Crystal, Space group, System, Functional, Remark, Volume per atom [Å³/atom], observed
beta-NbPt3, -, under 5 GPa pressure, SG4, -, 15, NbPt3 (P21/m) at ambient pressure: volume = 15.35 Å³/atom (diffraction)
Sb2AsS2, C2/m, -, rVV10, -, 26, volume = 24.04 Å³/atom (diffraction)
SrCaNI, R3m, -, PBEsol, -, 24, -
Cs4ZnCdSb2H2, Pm, -0.5% strain applied along the [001] axis, r²SCAN, -, 38, -
SrCaPd2CuGe3, P1, +2% uniaxial strain along [001], PBEsol, -, 20, -
Ag4In3Sb, Cmmm, -, r²SCAN, -, 23, -
Pb4STe3, R-3m, -3% biaxial strain in the (0001) plane, r²SCAN, -, 32, -
RbAgCu2H4, F-43m, -, LDA, -, 12, -
Hf2InP, P63/mmc, -, PBEsol, -, 20, -
CoI3, C2/m, -, LDA, -, 27, -
cubic V4GaS8, -, biaxially strained by +0.75% in the (001) plane, PET-OMAD-S (machine-learned potential), -, 17, unstrained V4GaS8 (F-43m): volume = 17.34 Å³/atom (diffraction)
A15 V3Ir, -, biaxially strained by -2.4% in the (110) plane, MACE-MPA-0 (machine-learned potential), -, 13, unstrained V3Ir (Pm-3n): volume = 13.70 Å³/atom (diffraction)
CoGaAl, P4_2/mmc, -, r²SCAN, -, 15, -
ScInN2, R-3m, -, TPSS, -, 12, -
Sn4GeSiC2, Pm, under 4 GPa pressure, PBEsol, -, 21, -
InGa2Al3As6, P3m1, +0.8% strain applied along the [11-20] axis, PBEsol, -, 24, -
Ru6In5Sn, Cmmm, biaxially strained by -1% in the (001) plane, r²SCAN, -, 16, -
C15 TiCo2, Fd-3m, -, TM, -, 12, volume = 12.55 Å³/atom (diffraction)
PtCuF4, Immm, -, WC, -, 13, -
CaAl2ZrO6, R32, -, r2SCAN+rVV10, -, 10, -
RuCo3Ni, Imm2, -, PBEsol, -, 11, -
CaPdInGe, R3m, -, PET-MAD-S 1.6 (machine-learned potential), -, 23, -
Zr3GeP, Cmcm, -, r²SCAN, -, 20, -
La4Ag3Au, P4/mmm, -, r²SCAN, -, 28, -
Ni3CuAl2, P3m1, -2.4% biaxial strain in the (11-20) plane, MACE-MPA-0 (machine-learned potential), -, 12, -
FeCo4Pt6Ni, Pmm2, -, HSE06, doubtful: the cell isn't fully relaxed, 14, -
Ba4SiBr4, C2/m, -, PBEsol, -, 42, -
O, I4/mmm, "at 4 GPa, started as Fmmm", rev-vdW-DF2, doubtful: the cell's symmetry or starting geometry may have kept it from a lower structure, 10, -
MgGa2GeO6, R-3, -, HSE06, -, 10, -
FeCdGa5, Ama2, -, PET-OMat-S (machine-learned potential), -, 17, -
VPt2Se6, P-3m1, -, rev-vdW-DF2, -, 21, -
Pb5Si8C, R3m, -, PBEsol, -, 22, -